* Sn1 Sr1 Zn4 (F$\bar{4}$3m): HSE06 (remark: doubtful: it includes the strain energy of another functional's geometry) energy of formation -0.05 eV/atom
* Al2 Co1 Nb1 W2 (Pmma): AM05 calculated band gap 0.00 eV
* Ge3 O12 Si1 Zn4 (Cm), +2% equibiaxial strain in (010): rigid-ion Morse (force field) volume 13.9 Å³/atom
* Ag1 Ba1 Zn6 (P4/mmm): r2SCAN volume 20.5 Å³/atom
* Li5NI2 (Immm), on the lattice of Li5NBr2: LAK mean electron mass 0.41 m_e
* Ge1 Ni3 Si1 Ti1 (P$\bar{6}$m2): HSE06 calculated band gap 0.00 eV
* Ca2 Ga3 Hg4 Mg1 (P$\bar{4}$m2): r²SCAN+SOC calculated band gap 0.00 eV
* chalcopyrite MgSiAs2 (I-42d): HSEsol calculated smallest direct gap 1.753 eV; vs lab value: band gap = 1.83 eV
* Te3 Ti1 (P4/mmm): revTPSS calculated band gap 0.00 eV
* L12 Pd$_{3}$Sn (Pm$\bar{3}$m): rSCAN volume 16.1 Å³/atom; vs lab value: volume = 15.61 Å³/atom (diffraction)
* Pb1 Se1 (I4/mmm): LDA volume 28.8 Å³/atom; vs lab value: Pb1 Se1 (Fm-3m): volume = 28.71 Å³/atom (diffraction)
* Ag2 Ba1 Mg1 Nb2 O8 (P$\bar{3}$): MACE-MPA-0 (machine-learned potential) bulk modulus 76 GPa